Computed values

the ZrTiO$_4$(101) surface (P2$_1$2$_1$2) was studied in DFT-r2SCAN, where its adsorption energy of H2O on a metal or metalloid ion equals -1.63 eV, its adsorption energy of NH3 on a metal or metalloid ion equals -1.66 eV and its adsorption energy of H2O on a metal or metalloid ion less that of NH3 equals 0.03 eV. Within DFT-r2SCAN, SnIrSe (P2$_1$/c) is found to have a bulk modulus of 131 GPa. When ZnAs (Pbca) is measured, the band gap is 0.9 eV (diffuse reflectance). CdSb-type ZnAs was studied in DFT-HSE06, where its theoretical band gap equals 0.90 eV. Sr2P2Se6 (P21/c) was studied in r2SCAN+rVV10, where its density equals 4.43 g/cm³, its energy above competing phases equals -154 meV/atom and its cohesive energy equals 3.86 eV/atom. NdCoGa (Pnma) (no spin) was studied in DFT-r2SCAN, where its formation energy equals -0.34 eV/atom. Within DFT-r2SCAN, Sb$_3$Te$_2$ (R-3m) is found to have a volume of 32.1 Å³/atom. Within r2SCAN+rVV10, the SrZn$_2$As$_2$(10-11) surface (P-3m1) is found to have a semilocal electron affinity of 3.02 eV and a semilocal ionisation energy of 3.76 eV. Si$_\text{i}$ in B-type Dy$_2$O$_3$ was studied in r2SCAN, against HSE06's band edges (remark: 4f levels left out), where its defect's donor level, below the conduction-band bottom equals 1.38 eV and its defect's deepest level, from the nearer band edge equals 1.76 eV. Within a hydrogen-like model (on r2SCAN's band mass), Li$_\text{i}$ in CuGaOS (P2$_1$/c) (remark: a hydrogen-like estimate) is found to have a defect's donor level, below the conduction-band bottom of 0.03 eV and a defect's deepest level, from the nearer band edge of 0.03 eV. the Ag$_{18}$CoN$_6$Se$_5$O$_{18}$(100) surface (P3) was studied in DFT-r2SCAN, where its surface energy equals 0.45 J/m2. Mg$_8$Hg$_7$GeSi$_{16}$As$_{32}$ (I-4) was studied in r2SCANh, where its theoretical band gap with spin-orbit coupling equals 0.59 eV, its density equals 4.97 g/cm³ and its energy above competing phases equals 33 meV/atom. Within DFT-r2SCAN, a dilute Ir solute in Sc15IrC8 (P3m1) (remark: with the Ir on C) is found to have a heat of solution of the dopant of -0.34 eV, a heat of solution of the dopant at saturation of 2.27 eV, a change of volume by one atom of the dopant of 10.7 Å³ and a binding energy of the dopant with a vacancy of 0.11 eV. Y$_{16}$TaMo$_{15}$O$_{48}$ (P-1) was studied in r2SCAN+U, where its largest atomic moment equals 1.68 μB, its magnetisation equals 0.01 T and its lead of parallel spins over the best other order equals -49 meV per magnetic atom. Within r2SCAN+U, Li2NiO2 (P-3m1) is found to have a largest atomic moment of 1.69 μB, a magnetisation of 0.00 T and a lead of parallel spins over the best other order of -1 meV per magnetic atom. Within band alignment (HSE06, as a correction to r2SCAN+rVV10), the layered LiNbO$_2$(11-20) surface (against: water) is found to have a margin for making hydrogen at pH 7 by HSE06 of 2.89 eV, a margin for making oxygen at pH 7 by HSE06 of -1.71 eV and a limiting margin for splitting neutral water by HSE06 of -1.71 eV. Within the study of adsorption in HSE06 (starting from r2SCAN's structures), the MgMo$_2$O$_7$(001) surface (P2$_1$/c) is found to have an adsorption energy of OH by HSE06 of 2.55 eV.